Computed values

Crystal; Symmetry; System; expt.; Theory; Remark; Result
Zr2Nb2C3; C2/m; -; -; hybrid DFT (HSE06); -; density of states within about 0.2 eV of the Fermi energy 0.249 states/eV per atom
NbRuN; P4/nmm; -; -; BEEF-vdW; -; "single-crystal elastic constant C33 388.8 GPa; single-crystal elastic constant C44 128.1 GPa; νH 0.274; speed of sound (longitudinal, polycrystalline) 6.999 km/s; isotropic aggregate VS 3.908 km/s; Debye characteristic temperature from elastic data 562.6 K"
BiSeI (bismuth selenoiodide); P21/m, No. 11; -; -; SevenNet-l3i5+D3(BJ) (machine-learned potential); -; bulk elastic modulus 19 GPa
Mo3Fe; Pm-3n, No. 223; in the V3Fe lattice; -; HISS; -; magnetic moment per atom 0.68 Bohr magnetons per atom
Re3S5Se; P3m1; -; -; r2SCAN+D3(BJ); -; "calculated density 7.925 g/cm^3; nearest-neighbor distance averaged over all atoms 2.398 Å; a-axis length 3.299 Å; lattice constant c 17.74 Å; ⟨d⟩ from the Re site to its 6 NNs 2.406 Å"
FePd3Ag; Cmcm; -; -; hybrid DFT (HSE06); -; magnetic moment per atom 0.86 Bohr magnetons per atom
wurtzite CdS; P63mc; -; volume 25.12 Å³/atom (diffraction); hybrid DFT (HSE06); -; V/N 25.6 Å3/atom
Hf3PtS7Se; P3m1; -; -; HSE06+D3(BJ); -; CBM effective mass 0.52 m0
Rb4CdZnSn2; C2/m, No. 12; -; -; optB86b-vdW; -; hole conductivity effective mass (directional harmonic mean) 0.977 m0
LaYNi4Si4; Cmmm, No. 65; -; -; r2SCAN+rVV10; -; E_form -0.83 eV/atom
AuCd2; Immm, No. 71; -; -; hybrid DFT (HSE06); doubtful: it includes the strain energy of another functional's geometry; E_form -0.12 eV/atom
C2H18CdN2O12S2; P-1; at 1 GPa; C2H18CdN2O12S2 (P-1): a = 6.911, b = 7.306, c = 7.363 Å (single crystal, 293 K, single-crystal X-ray diffraction, on the paper's own axes); r2SCAN+D3(BJ); -; "a-axis length 6.833 Å; lattice parameter b 7.091 Å; lattice constant c 7.288 Å; calculated density 2.300 g/cm^3; nearest-neighbor distance averaged over all atoms 1.179 Å"
Ti3InO; Cmcm, No. 63; -; -; DFT (r2SCAN); -; V/N 14.9 Å3/atom
Ni5FeCo4; P4/mmm, No. 123; in the Mn5FeCo4 lattice; -; DFT (PBEsol); -; "nearest-neighbor distance averaged over all atoms 2.418 Å; average first-shell bond length around the Ni site 2.516 Å"
BaCdZn2; R3m, No. 160; -; -; PET-MAD-S 1.6 (machine-learned potential); -; E_form -0.22 eV/atom
Cs2RhI5; P4/mmm, No. 123; -; -; DFT (PBEsol); doubtful; density of states within about 0.2 eV of the Fermi energy 0.987 states/eV per atom
Ga2STe2; Imm2, No. 44; biaxially strained by +1.5% in the (100) plane; -; PET-OMAD-S+D3(BJ) (machine-learned potential); -; V/N 26.6 Å3/atom
Ba4Sn2Bi5; P2/m, No. 10; -; -; DFT (r2SCAN); -; calculated energy band gap 0.00 eV
Mg6Co4ZnCdSi4; Cm, No. 8; in the Mg6Ir4ZnCdSi4 lattice; -; DFT (r2SCAN); -; density of states within about 0.4 eV of the Fermi energy 0.472 states/eV per atom
Ga4AlB3As8; Pmm2, No. 25; -; -; DFT (r2SCAN); -; calculated energy band gap 0.55 eV
Zr2CoPd3Ge3; Amm2, No. 38; -; -; hybrid DFT (HSE06); -; E_form -0.64 eV/atom
GeH3BCl5NSi; P21/m, No. 11; -; -; DFT (LDA); -; hole conductivity effective mass (directional harmonic mean) 2.052 m0
Fe2Co2Ni5Au3; Cm, No. 8; -; -; DFT (PBEsol); -; V/N 12.3 Å3/atom
CsKNa2Te2; P21/m, No. 11; -; -; DFT (PBEsol); -; calculated energy band gap 1.95 eV